Simulation summary

## alpha-Pt$_{2}$Si, biaxially strained by -1.5% in the (001) plane
r²SCAN results
volume: 15.2 Å^3/atom
expt.: unstrained Pt2Si (I4/mmm): volume 15.49 Å³/atom (diffraction)

## Ba2PI (R-3m)
GGA-PBEsol results
bulk modulus B$_{0}$: 29 GPa

## cubic ReO$_{3}$, at p = 20 GPa
GGA-PBEsol results
remark: without LO-TO splitting
maximum zone-center phonon frequency (no LO-TO splitting): 851 cm⁻¹

## rock-salt LiF, biaxially strained by +0.5% in the (111) plane
GGA-PBEsol results
remark: doubtful
reciprocal of the direction-averaged inverse hole effective mass: 2.300 m0

## wurtzite ZnS, biaxially strained by +3% in the (0001) plane
GGA-PBEsol results
arithmetic mean of the Voigt and Reuss shear moduli: 33.10 GPa
VRH Young's modulus: 85.01 GPa
elastic modulus C$_{11}$: 110.0 GPa
elastic modulus C$_{12}$: 45.19 GPa
elastic modulus C$_{13}$: 37.69 GPa
expt.: unstrained ZnS (P63mc): shear modulus 33.3 GPa (single crystal), Young's modulus 87.3 GPa (single crystal), C11 131.2 GPa, C12 66.3 GPa, C13 50.9 GPa

## SnNiTi (F$\bar{4}$3m, no. 216), with the lattice vectors of HfNiSn
GGA-PBEsol results
min. optical phonon freq. at Γ (imag. as negative): 194.6 cm⁻¹

## Mg$_{2}$SiS$_{4}$ (Fd$\bar{3}$m, no. 227)
GGA-PBEsol results
ΔE$_{f}$: -1.05 eV atom⁻¹

## NaP$_{3}$ (R$\bar{3}$m, no. 166)
WC results
min. optical phonon freq. at Γ (imag. as negative): 54.12 cm⁻¹

## AlB2-type VB$_{2}$, -0.75% axial strain in the [11$\bar{2}$0] direction
GGA-PBE results
electronic density of states near the Fermi level (within about 0.2 eV): 0.393 states/eV per atom
average band velocity magnitude at E$_{F}$: 5.014 10⁵ m/s

## VZr2N3 (I4/mmm), on the lattice of HfZr2N3
r²SCAN results
total magnetic moment per atom: 0.39 Bohr magnetons per atom

## antifluorite Li$_{2}$Se
GGA-PBEsol results
remark: without LO-TO splitting
maximum zone-center phonon frequency (no LO-TO splitting): 353 cm⁻¹

## cubic antiperovskite Ca$_{3}$NBi
vdW-DF-cx results
volume: 22.9 Å^3/atom
expt.: volume 23.36 Å³/atom (diffraction)

## half-Heusler SnAuLu
LDA results
electronic density of states near the Fermi level (within about 0.2 eV): 0.066 states/eV per atom

## sphalerite ZnSe
GGA-PBEsol results
lattice constant a: 5.629 Å
density ρ: 5.375 g/cm3
average nearest-neighbor distance: 2.438 Å
average distance from Zn to its 4 nearest neighbors: 2.438 Å
expt.: a = 5.671 Å (300 K), density 5.26 g/cm³ (cubic)

## cubic Laves phase Mg$_{2}$La
r²SCAN results
volume: 28.3 Å^3/atom
expt.: volume 28.14 Å³/atom (diffraction)

## CdCS3 (R-3c)
LDA results
volume: 18.7 Å^3/atom

## rock-salt RbI (Fm-3m)
GGA-PBEsol results
bulk modulus B$_{0}$: 11 GPa
expt.: bulk modulus 10.52 GPa (rock salt, single crystal, 295 K, isothermal, ultrasonic pulse)

## Pd$_{2}$Zr (I4/mmm, no. 139)
LDA results
electronic density of states near the Fermi level (within about 0.2 eV): 0.604 states/eV per atom
average band velocity magnitude at E$_{F}$: 4.182 10⁵ m/s

## ZnCu (R-3m)
PET-OMAD-S (machine-learned potential) results
arithmetic mean of the Voigt and Reuss shear moduli: 31.09 GPa
VRH Young's modulus: 86.01 GPa
elastic modulus C$_{11}$: 125.8 GPa
elastic modulus C$_{12}$: 120.9 GPa
elastic modulus C$_{44}$: 92.28 GPa
highest Γ-point phonon frequency of the simulation cell: 206.5 cm⁻¹
expt.: ZnCu (Pm-3m): shear modulus 36.9 GPa (298 K, Hill average of single-crystal elastic constants, ultrasonic); ZnCu (bcc): Young's modulus 98.067 GPa (polycrystal)

## Ta$_{2}$ZrC$_{3}$ (P$\bar{3}$m1, no. 164)
r²SCAN results
resistivity ρ at 300 K: 20.9 μΩ-cm

## tetragonal PbTiO3 (P4mm)
GGA-PBE results
remark: doubtful: it relaxed to a cell whose proportions differ from the given one's by over 8%
volume: 14.0 Å^3/atom
expt.: volume 12.66 Å³/atom (90 K, diffraction)

## Ti3MoAl2N2 (P3m1)
MACE-MPA-0 (machine-learned potential) results
bulk modulus B$_{0}$: 178 GPa

## Mo3Au (Fm-3m)
GGA-PBE results
electronic density of states near the Fermi level (within about 0.4 eV): 1.194 states/eV per atom

## Ba$_{2}$NCl (R$\bar{3}$m, no. 166)
HSE results
computed direct gap E$_{g}$,dir: 1.888 eV

## cubic InP (F$\bar{4}$3m, no. 216), +2.4% axial strain in the [111] direction
Vashishta (force field) results
elastic strain energy: 4.344 meV/atom
uniaxial stress (tension positive): 2.328 GPa

## NbTa$_{2}$N$_{3}$ (P$\bar{6}$, no. 174)
GGA-PBEsol results
bulk modulus B$_{0}$: 318 GPa

## LaKS$_{2}$ (R$\bar{3}$m, no. 166), at p = 4.5 GPa
rVV10 results
computed band-gap energy: 2.39 eV
expt.: LaKS2 (R-3m): optical gap 3.82 eV (at room temperature, from the photoluminescence excitation spectrum, on a lightly Eu-doped single crystal)

## Pt2In3 (P-3m1)
r²SCAN results
volume: 20.1 Å^3/atom

## zinc-blende BeS (F-43m)
GGA-PBEsol results
volume: 14.2 Å^3/atom

## Al$_{3}$NP$_{2}$ (P3m1, no. 156)
SCAN results
electron effective mass m*: 0.21 m0

## KCs$_{3}$F$_{4}$ (Pm$\bar{3}$m, no. 221)
GGA-PBE results
arithmetic mean of the Voigt and Reuss shear moduli: 10.50 GPa
VRH Young's modulus: 27.24 GPa
highest Γ-point phonon frequency of the simulation cell: 150.4 cm⁻¹
ν$_{VRH}$: 0.297
polycrystalline longitudinal sound velocity: 3.016 km s⁻¹
v$_{t}$ (polycrystal): 1.622 km s⁻¹

## rhombohedral Sb (R-3m), -2% biaxial strain in the (0001) plane
GGA-PBEsol results
lattice constant a: 4.236 Å
unit-cell edge length c: 11.34 Å
density ρ: 6.883 g/cm3
average nearest-neighbor distance: 2.907 Å
shortest center-to-vertex distance in the Sb coordination polyhedron: 2.907 Å
largest Sb–ligand distance in the first coordination shell: 3.296 Å
expt.: unstrained Sb (grey, rhombohedral, R-3m): a = 4.308 Å; unstrained Sb (rhombohedral, R-3m): density 6.7 g/cm³ (293 K)